Simulation summary

Q: What does DFT-LDA give for PbBr2 [No. 64] (under biaxial strain of +1% in the (001) plane)?
A: The theoretical energy band gap is 2.25 eV.
Experiment gives unstrained PbBr2 (Pnma) an optical gap of 3.93 eV (8 K, two-photon excitation spectroscopy).

Q: What does DFT (r2SCAN) give for In2Ga2P3Sb [No. 35] (Imm2 site ordering)?
A: The theoretical energy band gap is 0.38 eV.

Q: What does DFT (PBEsol) give for RuWCN [P-6m2]?
A: The theoretical energy band gap is 0.00 eV.

Q: What does DFT (PBEsol) give for Sc2InAlN4 [No. 166] (under uniaxial strain of +2% in the [0001] direction)?
A: The theoretical energy band gap is 1.30 eV.

Q: What does PBE0@PBE give for SnGeSi2O8 [No. 47] (under biaxial strain of +2% in the (001) plane)?
A: The theoretical energy band gap is 4.22 eV.

Q: What does hybrid DFT (HSE06) give for SiSn [No. 186]?
A: The theoretical energy band gap is 0.69 eV.

Task: estimate the optB88-vdW result for ZrTaTi2Si4 [No. 65].
Answer: theoretical energy band gap 0.00 eV

Q: What does DFT-LDA give for Ti3C2Si [No. 194] (under biaxial strain of +3% in the (0001) plane)?
A: The theoretical energy band gap is 0.00 eV.
Experiment gives unstrained Ti3C2Si (P63/mmc) a band gap of 0 eV (a metal, no gap).

Task: estimate the DFT (PBEsol) result for LiLaZnAs2 [No. 47] (at 5 gigapascals).
Answer: theoretical energy band gap 0.00 eV

Task: estimate the DFT (PBE) result for MoPt2Si3 [Pmc21] (-1.5% uniaxial strain along [001], other dimensions held).
Answer: theoretical energy band gap 0.00 eV

Q: What does WC give for Cs6OBr4 [No. 167] (under biaxial strain of -2.25% in the (10-10) plane)?
A: The theoretical energy band gap is 2.11 eV.

Task: estimate the PBE+D3 result for CdAs [Pbca] (+0.8% biaxial strain in the (001) plane) (remark: doubtful: the gap is so narrow that the bands may be crossed or inverted).
Answer: theoretical energy band gap 0.12 eV

Task: estimate the HSE03 result for a freestanding sheet of MoSnSe4.
Answer: theoretical energy band gap 0.00 eV

Q: What does hybrid DFT (HSE06) give for SrPbTi2O6 [Fm-3m] (on the lattice of SrCaTi2O6)?
A: The theoretical energy band gap is 3.11 eV.
In experiments on Pb0.5Sr0.5TiO3 (alloy), the optical gap is 3.55 eV (film).

Task: estimate the GW (G0W0 from PBE) result for zinc-blende AlAs [F-43m].
Answer: theoretical energy band gap 2.09 eV
As measured, it has a band gap of 2.16 eV (298 K).

Task: estimate the HSE06@PBE result for WO3 [No. 113].
Answer: theoretical energy band gap 2.76 eV
When WO3 (monoclinic I (γ-WO3), P21/c) is measured, the band gap is 2.79 eV (powder, sheet-like crystals, mainly {002} facets).

Task: estimate the HSE06@PBE result for wurtzite MgTe [No. 186] (under biaxial strain of +0.8% in the (11-20) plane).
Answer: theoretical energy band gap 3.05 eV
Measurements on unstrained MgTe (β, wurtzite, P63mc) find a band gap of 3.49 eV (direct).

Q: What does revPBE give for Ag2TaNbO6 [No. 146]?
A: The theoretical energy band gap is 1.66 eV.

Q: What does HSEsol give for CsNa2CuS2 [No. 99]?
A: The theoretical energy band gap is 1.41 eV.

Q: What does RPBE give for BaSrHf2O6 [P4/mmm] (on the lattice of BaSrTi2O6)?
A: The theoretical energy band gap is 3.98 eV.

Q: What does DFT (PBEsol) give for L12 Ni3Fe [No. 221] (in the Ni3Al lattice)?
A: The theoretical energy band gap is 0.00 eV.

Task: estimate the HSE06@PBE result for zinkosite (ZnSO4) (+1.6% strain along [010], no Poisson relaxation).
Answer: theoretical energy band gap 6.08 eV

Q: What does DFT-LDA give for ZrGeO4 [No. 31] (+3% biaxial strain parallel to (100), zero out-of-plane strain)?
A: The theoretical energy band gap is 1.49 eV.

Task: estimate the HSE06@PBE result for defect chalcopyrite CdGa2Se4.
Answer: theoretical energy band gap 2.10 eV
Experimentally, CdGa2Se4 (I-4) has a band gap of 2.47 eV (powder, 295 K, diffuse reflectance).

Task: estimate the hybrid DFT (HSE06) result for CuPt-ordered In2PAs [R3m].
Answer: theoretical energy band gap 0.91 eV

Task: estimate the DFT (r2SCAN) result for LiAc4HgGe2 [No. 166] (+3% strain along [0001], no Poisson relaxation).
Answer: theoretical energy band gap 0.00 eV

Task: estimate the HSE06@PBE result for HfSSe [No. 160].
Answer: theoretical energy band gap 1.15 eV

Task: estimate the DFT-LDA result for P2O3 [No. 227].
Answer: theoretical energy band gap 3.96 eV

Task: estimate the HSE06@PBE result for SbF3 [No. 225].
Answer: theoretical energy band gap 5.21 eV
Measurements on SbF3 (Ama2) find an optical gap of 4.3 eV (UV-vis-NIR absorption edge).

Q: What does PBEsol+D3 give for stannite Cu2HgSiTe4 [I-42m] (-2.4% biaxial strain in the (001) plane) (remark: doubtful: the gap is so narrow that the bands may be crossed or inverted)?
A: The theoretical energy band gap is 0.10 eV.

Task: estimate the hybrid DFT (HSE06) result for Hf4AlN3 [No. 194].
Answer: theoretical energy band gap 0.00 eV

Task: estimate the HSE06@PBE result for Pb2SnZrS2O4 [No. 87].
Answer: theoretical energy band gap 1.67 eV